Simulation summary

Calculations on F$_{8}$H$_{4}$K$_{2}$Pd (space group P$\bar{1}$, no. 2) with r²SCAN+rVV10 yield a volume per atom of 13.3 Å3/atom.
With DFT (PBEsol), we obtain for Ti4GaN2H (space group P3m1) a volume per atom of 10.9 Å3/atom.
With r2SCAN meta-GGA, we obtain for CdNa$_{2}$Sn (space group P6$_{3}$/mmc, no. 194) a volume per atom of 27.2 Å3/atom. Experiment gives it a volume of 27.25 Å³/atom (diffraction).
Calculations on orthorhombic BeSiN2 (space group Pna21) with optB86b-vdW yield a volume per atom of 8.4 Å3/atom. Experiment gives BeSiN2 (Pna21) a volume of 8.36 Å³/atom (diffraction).
With r²SCAN+rVV10, we obtain for CsLiBr2 (space group P4/nmm) a volume per atom of 32.3 Å3/atom.
With r2SCAN meta-GGA, we obtain for RbHS (space group R3m) a volume per atom of 26.6 Å3/atom.
Calculations on Rb2GeIBr3 (space group Cm) with r2SCAN meta-GGA yield a volume per atom of 39.1 Å3/atom.
Calculations on Li$_{2}$O$_{3}$Ti (space group Imm2, no. 44) with HSE06 hybrid DFT yield a volume per atom of 8.6 Å3/atom. As measured, Li2O3Ti (C2/c) has a volume of 8.86 Å³/atom (diffraction).
With r²SCAN+rVV10, we obtain for BiNaP$_{2}$Se$_{6}$ (space group P2$_{1}$, no. 4) a volume per atom of 25.3 Å3/atom.
With r2SCAN meta-GGA, we obtain for RbS$_{4}$ScZn$_{2}$ (space group P$\bar{3}$m1, no. 164) a volume per atom of 22.0 Å3/atom.
With HSE06 hybrid DFT, we obtain for O$_{6}$Sc$_{2}$Te (space group P$\bar{3}$1m, no. 162) a volume per atom of 11.2 Å3/atom.
Calculations on SSn (space group P2$_{1}$3, no. 198) with r2SCAN meta-GGA yield a volume per atom of 27.7 Å3/atom. As measured, SSn (Pnma) has a volume of 24.31 Å³/atom (diffraction).
Calculations on Br$_{4}$Cl$_{2}$SeTl$_{2}$ (space group I4/mmm, no. 139) with r²SCAN+rVV10 yield a volume per atom of 28.8 Å3/atom.
Calculations on CsCdScSe3 (space group Cmcm) with r2SCAN meta-GGA yield a volume per atom of 30.0 Å3/atom.
Calculations on BaCaHg (space group I4mm, no. 107) with r2SCAN meta-GGA yield a volume per atom of 37.9 Å3/atom.
Calculations on OsPZr (space group P$\bar{6}$2m, no. 189) with r2SCAN meta-GGA yield a volume per atom of 15.3 Å3/atom.
Calculations on ClOSb (space group C2/m, no. 12) with r²SCAN+D4 yield a volume per atom of 21.9 Å3/atom. When ClOSb (P21/c) is measured, the volume is 22.66 Å³/atom (diffraction).
With r²SCAN+rVV10, we obtain for Li2AuBi (space group F-43m) a volume per atom of 18.9 Å3/atom. When Li2AuBi (F-43m) is measured, the volume is 18.38 Å³/atom (diffraction).
With r2SCAN meta-GGA, we obtain for H$_{3}$Ni$_{2}$ (space group P$\bar{3}$m1, no. 164) a volume per atom of 5.8 Å3/atom.
With r2SCAN meta-GGA, we obtain for Li3Pd2ZnSi2 (space group R3m) a volume per atom of 13.1 Å3/atom.
With r2SCAN meta-GGA, we obtain for CuBSeS (space group Cc) a volume per atom of 15.4 Å3/atom.
Calculations on AsPdS (space group P2$_{1}$3, no. 198) with r²SCAN+rVV10 yield a volume per atom of 17.7 Å3/atom. In the lab, it shows a volume of 17.56 Å³/atom (diffraction).
Calculations on Ag$_{3}$As$_{2}$Na$_{2}$Rb (space group R$\bar{3}$m, no. 166) with r²SCAN+rVV10 yield a volume per atom of 24.3 Å3/atom.
With r2SCAN meta-GGA, we obtain for CeLiP$_{2}$Pd$_{2}$ (space group P$\bar{3}$m1, no. 164) a volume per atom of 16.4 Å3/atom.
With r2SCAN meta-GGA, we obtain for In$_{2}$S$_{6}$Zn$_{3}$ (space group P2/m, no. 10) a volume per atom of 22.1 Å3/atom. In the lab, In2S6Zn3 (P3m1) shows a volume of 22.29 Å³/atom (diffraction).
Calculations on Cl$_{6}$HfK$_{2}$ (space group Fm$\bar{3}$m, no. 225) with r²SCAN+rVV10 yield a volume per atom of 26.9 Å3/atom.
With r²SCAN+U, we obtain for F$_{6}$NiSn (space group R$\bar{3}$, no. 148) a volume per atom of 12.9 Å3/atom. In the lab, it shows a volume of 13.18 Å³/atom (diffraction).
Calculations on FeSiY (space group P4/nmm, no. 129) with r2SCAN meta-GGA yield a volume per atom of 18.3 Å3/atom.
Calculations on Cs$_{4}$LuO$_{8}$Sc$_{3}$ (space group P2$_{1}$2$_{1}$2$_{1}$, no. 19) with r2SCAN meta-GGA yield a volume per atom of 21.0 Å3/atom.
With r2SCAN meta-GGA, we obtain for AuLi$_{2}$ (space group Fm$\bar{3}$m, no. 225) a volume per atom of 19.0 Å3/atom.
Calculations on Li3Cu2Be (space group P4/mmm) with r2SCAN meta-GGA yield a volume per atom of 13.5 Å3/atom.
Calculations on CsO$_{6}$VW (space group P1, no. 1) with r2SCAN meta-GGA yield a volume per atom of 14.7 Å3/atom.